r2SCAN predicts that the (110) Al10 Ge2 O19 surface in Cmc21 (top layer AlO2, then AlO, AlO2 and AlO2, from the bulk band edges) has an IP of 7.0 eV.
HSE06 gives the (0001) Ba3 Bi2 Ca1 O9 surface in P-3m1 (top layer a half-occupied layer of Ca, then Ba, from the bulk band edges) an IP of 4.3 eV.
HSE06 gives the (001) Ga1 Ni2 Sb1 Ti2 surface in I-42d (top layer Ti, then GaSb, from the bulk band edges) an IP of 4.7 eV.
HSE06 gives the (100) surface of Ag2Cr2O7 in P-1 (ending in O over O and O, from the bulk band edges) an IP of 7.8 eV.
r2SCAN gives the (001) H1 N2 P1 surface in P212121 (top layer N, then H, from the bulk band edges) an IP of 7.7 eV.
r2SCAN predicts that the (100) inverse spinel Zn2SnO4 surface in P4122 (top layer a half-occupied layer of Zn2O4, then ZnSn, from the bulk band edges) has an IP of 6.3 eV. As measured, Zn2SnO4 (Fd-3m) has an ionisation energy of 7.94 eV.
HSE06 gives the (010) Hf1 S3 surface in Cmcm (top layer 2 S, then Hf, from the bulk band edges) an IP of 6.4 eV.
HSE06 predicts that the (30-1) Se1 Te1 Zn2 surface in Cm (top layer ZnTeSe (out of Zn3Te2Se2), then Zn, from the bulk band edges) has an IP of 5.8 eV.
r2SCAN gives the (110) As1 Bi1 Ca2 O6 surface in Cmc21 (top layer O, then CaO, from the bulk band edges) an IP of 5.6 eV.
HSE06 gives the (10-10) surface of Cs3Bi2Br9 in P-3m1 (ending in CsBr over 2 Br, from the bulk band edges) an IP of 6.2 eV.
HSE06 gives the (100) Mg2 Ni1 O8 Ta2 surface in C2/c (top layer Mg, then O, from the bulk band edges) an IP of 6.5 eV.
HSE06 predicts that the (011) post-perovskite Fe2O3 surface (top layer O, then O and O, from the bulk band edges) has an IP of 7.6 eV. Experiment gives Fe2O3 (hematite (alpha, corundum type), R-3c) an ionisation energy of 6.6 eV (film, photoelectron spectroscopy).
r²SCAN+U predicts that the (10-10) 2H-SrNiO3 surface (top layer Sr, then O, from the bulk band edges) has an IP of 4.7 eV.
r2SCAN gives the (11-20) surface of MgZrO3 in R3c (ending in O over 2 O, from the bulk band edges) an IP of 7.6 eV.
HSE06 predicts that the (111) surface of SnGeF6 in Fm-3m (ending in half a plane of Sn over 3 F, from the bulk band edges) has an IP of 7.7 eV.
HSE06 gives the (101) Be1 Sb2 Sn1 surface in I-42d (top layer Sn, then Sb, from the bulk band edges) an IP of 4.5 eV.